DFT results

When CaAl2Si2 (P-3m1) is measured, a = 4.137, c = 7.131 Å (trigonal CaAl2Si2-type, 298 K, single crystal X-ray diffraction). With PBEsol, we obtain for CaAl2Si2 [P-3m1] an a of 4.128 Å, a cell length c of 6.967 Å, a crystallographic density D_x of 2.426 g/cc, a mean NN distance of 2.598 Å and a minimum distance between any two atoms of 2.499 Å.
Calculations on SrCd2PSb [P3m1] with PBEsol yield an a of 4.510 Å and a cell length c of 7.483 Å.